Ca2Zr3Ge4 (P41212) by PBEsol -> modulus of rigidity (G) 54 GPa, modulus of elasticity 136 GPa
U2Mo2C3 (C2/m) by r²SCAN -> modulus of rigidity (G) 92 GPa, modulus of elasticity 228 GPa
CsLiBa2La4NF15 (Cmmm) by r2SCAN+rVV10 -> modulus of rigidity (G) 37 GPa, modulus of elasticity 95 GPa
CrTa16Mo7O48 (P-1) by r2SCAN+U -> modulus of rigidity (G) 64 GPa, modulus of elasticity 164 GPa
pyrochlore Sc2Si2O7 (Fd-3m) by r²SCAN -> modulus of rigidity (G) 165 GPa, modulus of elasticity 410 GPa [measured: Sc2Si2O7 (beta (type C), C2/m): Young's modulus 229 GPa (ceramic, 300 K, nanoindentation)]
hexagonal In15Ag48P (P-6m2, hexagonal) by r²SCAN -> modulus of rigidity (G) 26 GPa, modulus of elasticity 71 GPa
Mo9O23F8 (Pc) by r2SCAN+U+rVV10 -> modulus of rigidity (G) 30 GPa, modulus of elasticity 72 GPa
Ba15EuNi16O32 (Pm) by r2SCAN+U -> modulus of rigidity (G) 30 GPa, modulus of elasticity 78 GPa
tetragonal Ta5Ge3 (I4/mcm, tetragonal) by r²SCAN -> modulus of rigidity (G) 107 GPa, modulus of elasticity 275 GPa
tetragonal SiAs2Te4 (P42/m, tetragonal) by r2SCAN+rVV10 -> modulus of rigidity (G) 5 GPa, modulus of elasticity 13 GPa
Ac3BC2N (P2/m) by r²SCAN -> modulus of rigidity (G) 36 GPa, modulus of elasticity 95 GPa
ilmenite-type zinc metastannate by r²SCAN -> modulus of rigidity (G) 48 GPa, modulus of elasticity 131 GPa
Na3AuTe2Br12 (P-1) by r2SCAN+rVV10 -> modulus of rigidity (G) 7 GPa, modulus of elasticity 17 GPa
tetragonal Mg2RbAsI2 (P-4m2, tetragonal) by r2SCAN+rVV10 -> modulus of rigidity (G) 11 GPa, modulus of elasticity 29 GPa
tetragonal NbMgTl3K8O3F12 (I4mm, tetragonal) by r²SCAN -> modulus of rigidity (G) 19 GPa, modulus of elasticity 50 GPa
monoclinic MoSb11As12Te36 (Pm, monoclinic) by r2SCAN+rVV10 -> modulus of rigidity (G) 17 GPa, modulus of elasticity 42 GPa
La12RuIr6 (R-3) by r²SCAN -> modulus of rigidity (G) 18 GPa, modulus of elasticity 50 GPa
orthorhombic niobium disilicide (Cmcm, orthorhombic) by r²SCAN -> modulus of rigidity (G) 91 GPa, modulus of elasticity 230 GPa [measured: NbSi2 (P6222): shear modulus 153.2 GPa (single crystal, resonant ultrasound spectroscopy), Young's modulus 362 GPa]
tetragonal Al2La2B9 (I4/mmm, tetragonal) by PBEsol -> modulus of rigidity (G) 94 GPa, modulus of elasticity 232 GPa
orthorhombic Ti3Zr2Si4 (Pnma, orthorhombic) by r²SCAN -> modulus of rigidity (G) 109 GPa, modulus of elasticity 263 GPa
cubic AlIr2Ti3O (Fd-3m, cubic) by PBEsol -> modulus of rigidity (G) 116 GPa, modulus of elasticity 298 GPa
UHf3C4 (P4/nmm) by PBEsol -> modulus of rigidity (G) 121 GPa, modulus of elasticity 308 GPa
rhombohedral CuBa2Si (R3m, rhombohedral) by r2SCAN+rVV10 -> modulus of rigidity (G) 6 GPa, modulus of elasticity 16 GPa
LiNiAl2 (Fm-3m) by r²SCAN -> modulus of rigidity (G) 80 GPa, modulus of elasticity 195 GPa
orthorhombic CuLi2Cs3Te3 (Cmme, orthorhombic) by r2SCAN+rVV10 -> modulus of rigidity (G) 7 GPa, modulus of elasticity 19 GPa
orthorhombic Cu2Sr3Ge3 (Cmcm, orthorhombic) by r²SCAN -> modulus of rigidity (G) 29 GPa, modulus of elasticity 73 GPa
pyrite-type palladium diantimonide by r²SCAN -> modulus of rigidity (G) 37 GPa, modulus of elasticity 98 GPa
Mg2SnTe4 (I-4) by r2SCAN+rVV10 -> modulus of rigidity (G) 14 GPa, modulus of elasticity 35 GPa
orthorhombic Cu3SrO4 (Cmmm, orthorhombic) by r2SCAN+U -> modulus of rigidity (G) 46 GPa, modulus of elasticity 120 GPa
rhombohedral AcNaTe2 (R-3m, rhombohedral) by r2SCAN+rVV10 -> modulus of rigidity (G) 17 GPa, modulus of elasticity 42 GPa
CuHgBeAlTe4 (Pc) by r2SCAN+rVV10 -> modulus of rigidity (G) 25 GPa, modulus of elasticity 66 GPa
cubic RuSr2H6 (Fm-3m, cubic) by r²SCAN -> modulus of rigidity (G) 35 GPa, modulus of elasticity 85 GPa